Computed values

Q: What does rev-vdW-DF2 give for AlPdSrBa [R3m]?
A: The atomic volume is 35.5 Å^3/atom.

Task: estimate the PBEsol result for R-Nb₂O₅ [C2/m].
Answer: atomic volume 13.9 Å^3/atom
As measured, it has a volume of 14.64 Å³/atom (diffraction).